Computed values

Task: estimate the DFT-r2SCAN result for Ca2CoSi2O7 (P-421m).
Answer: volume 13 Å³ per atom
In the lab, it shows a volume of 12.87 Å³/atom (diffraction).

Q: What does r2SCAN+rVV10 give for rhombohedral CoSb16Si15Te48 (R3)?
A: The density is 5.54 g/cm³, the energy above competing phases is 14 meV/atom, the cohesive energy is 3.15 eV/atom and the states at Fermi level is 0.13 per eV per atom.

Task: estimate the HSE06, as a correction to r2SCAN result for the (100) face of orthorhombic LaPrS3 (Pnma) (remark: 4f levels left out).
Answer: electron affinity by HSE06 4.76 eV and ionisation energy by HSE06 at the most stable face 6.41 eV

Task: estimate the DFT-r2SCAN result for XA-type Fe2CoSi.
Answer: shear modulus 111 GPa and Young's modulus 285 GPa

Task: estimate the DD-RSH-CAM with spin-orbit coupling result for monoclinic Lu2ZrO5 (C2/c).
Answer: calculated excess of the least direct gap over the band gap by DD-RSH-CAM 0.09 eV

Q: What does r2SCAN+rVV10 give for tetragonal LaPt2Ge2?
A: The formation energy is -1.0 eV per atom.

Q: What does DFT-r2SCAN give for AgCdInS3 (Pna21)?
A: The shear modulus is 16 GPa and the Young's modulus is 43 GPa.

Q: What does DFT-r2SCAN give for cubic CeIr2 (Fd-3m)?
A: The elongation of the equilibrium shape is 1, the flatness of the equilibrium shape is 1, the mean surface energy of the equilibrium shape is 1.821 J/m², the formation energy of a 5 nm particle is -0.571 eV per atom and the sphericity of the equilibrium shape is 0.98.

Task: estimate the G0W0@r2SCAN (with r2SCAN's spin-orbit coupling added) result for orthorhombic Ba3PdBi2 (Pnma).
Answer: calculated least direct gap by G0W0 with spin-orbit coupling 0.48 eV and calculated excess of the least direct gap over the band gap by G0W0 with spin-orbit coupling 0.01 eV

Task: estimate the r2SCAN+rVV10 result for rhombohedral CrHf3S8 (R-3m).
Answer: barrier to sliding 2.66 meV/Å² and barrier to sliding, at the harder gap if there are two 2.66 meV/Å²

Q: What does r2SCAN+rVV10 give for monoclinic Sb4As2Se3 (C2/m)?
A: The magnetic moment is 0.0 μB per atom.

Q: What does DFT-r2SCAN give for hexagonal Sc3Mg2Pd3 (P63/mcm)?
A: The calculated band gap is 0.0 eV.

Q: What does DFT-HSE06 give for tetragonal Zn4BeS5 (I-4m2)?
A: The calculated band gap is 3.8 eV.

Task: estimate the DFT-PBEsol result for cubic TaGe (P213).
Answer: volume 16 Å³ per atom

Task: estimate the RPBE result for the (0001) face of hexagonal Sc2MgN (P63/mmc).
Answer: adsorption energy of CO by RPBE -2.43 eV

Q: What does r2SCAN+rVV10 give for trigonal AlSiCN (P3m1)?
A: The formation energy is -1.0 eV per atom.

Task: estimate the DFT-r2SCAN result for the (100) surface of Mg3Rh2Al (Fd-3m).
Answer: surface energy 1.5 J/m²

Q: What does DFT-r2SCAN give for the (111) face of cubic V2Ni21B6 (Fm-3m) (spin-paired calculation)?
A: The surface energy is 2.4 J/m².

Task: estimate the r2SCANh result for tetragonal PdSe (P42/m).
Answer: formation energy -0.5 eV per atom

Task: estimate the DFT-r2SCAN result for Ca2VN3 (C2/c).
Answer: volume 14 Å³ per atom
When it is measured, the volume is 14.09 Å³/atom (293 K, diffraction).

Q: What does DFT-r2SCAN give for monoclinic MnNb3O6 (C2/m)?
A: The magnetic moment is 0.0 μB per atom.

Task: estimate the DFT-HSE06 result for NaSnO(AsO4) (C2/c).
Answer: calculated least direct gap 4.24 eV

Task: estimate the DFT-r2SCAN result for monoclinic Na2Zn3SnAs4 (Cm).
Answer: density 4.87 g/cm³, energy above competing phases 19 meV/atom and cohesive energy 2.54 eV/atom

Task: estimate the DFT-r2SCAN result for tetragonal Os2Al3 (I4/mmm).
Answer: volume 14 Å³ per atom